Calculated properties

formula	symmetry	case	theory	remark	result	expt.
(110)-oriented Ga2AlN3 surface	C2221	8.5 Å thick film	MACE-MPA-0+D3(BJ) (machine-learned potential)	-	γ_surf 3.21 J m⁻²	-
(010)-oriented HfGeN2O surface	Cc	9.3 Å thick film	PBEsol	doubtful: the cells may differ in a second way, such as a distortion that only some of them made, so their differences needn't come from the stated change	ionization potential (IP) 4.59 eV	-
Sr4Cu4ScAl3N4	I4mm	-	r2SCAN+D3(BJ)-ATM+SOC	-	average DOS within approximately ±0.4 eV of the Fermi level 0.255 states/eV per atom	-
WMo2CrN4	P3m1	carbon on the nitrogen site (C_N) (site 5 of 8), doped with 4.17% carbon	r²SCAN	-	a-axis lattice constant 2.815 Å; lattice constant c 22.31 Å; average bond length at the dopant site (6 nearest neighbors) 2.031 Å; lattice volume change on a per-atom basis 0.083 %	-
(10-10)-oriented ScPtNiGa surface	P63mc	7.2 Å thick film	MACE-MPA-0 (machine-learned potential)	-	γ_surf 1.74 J m⁻²	-
Al5NAs4	Cm	neutral aluminum vacancy (V_Al) (site 1 of 5), vs. pure elements, 30 atoms/cell	SevenNet-l3i5 (machine-learned potential)	-	energy of formation 2.29 eV	-
Pt4SSe4Te3	Pm	-	BEEF-vdW	-	cell volume per atom 24.4 Å3/atom	-
YFeIn5	Pmmm	Hf substituting for Y, 1 in 4	PBEsol	-	average DOS within approximately ±0.4 eV of the Fermi level 0.474 states/eV per atom; total spin magnetic moment of the cell 0.001 μ_B; largest atomic spin magnetic moment 1.747 μ_B	-
Zr4Nb2C3N3	C2/m	neutral niobium vacancy (V_Nb), 36-atom supercell	PBEsol	-	average DOS within approximately ±0.4 eV of the Fermi level 0.227 states/eV per atom	-
Zr3PdZn2	P4/mmm	neutral Pd vacancy, 24-atom cell	r²SCAN	-	average nearest-neighbor outward relaxation at the defect site -0.057 Å; maximum atomic displacement in the host lattice 0.057 Å	-
In2GeGa2Te5	Cm	lead on the gallium site (Pb_Ga) (site 2 of 2), 1-in-6 replacement	r²SCAN	-	a-axis lattice constant 7.473 Å; b-axis length 4.315 Å; lattice constant c 17.98 Å; average bond length at the dopant site (6 nearest neighbors) 3.192 Å; lattice volume change on a per-atom basis 2.781 %	-
Ca2Pd3Ga	R-3m	tantalum on the calcium site (Ta_Ca), doped with 25% tantalum	PBEsol	-	average DOS within approximately ±0.4 eV of the Fermi level 0.659 states/eV per atom	-
columbite-type SnO2	-	-	rigid-ion Morse (force field)	-	cell volume per atom 11.8 Å3/atom	SnO2 (P42/mnm): volume 11.92 Å³/atom (diffraction)
Ba2HoTaO6	I4/m	fluorine on the oxygen site (F_O) (6-fold site), doped with 16.7% fluorine	HSE06	-	computed HOMO-LUMO gap 0.000 eV	-
Cu5In	P-62m	(10-10) surface, 11.9 Å film	HSE06	doubtful: it includes the strain energy of another functional's geometry	γ_surf 1.45 J m⁻²	-
Sn7SiGe8	P1	neutral germanium vacancy (V_Ge) (site 6 of 8), vs. pure elements, 32 atoms/cell	PBEsol	doubtful	energy of formation 1.84 eV	-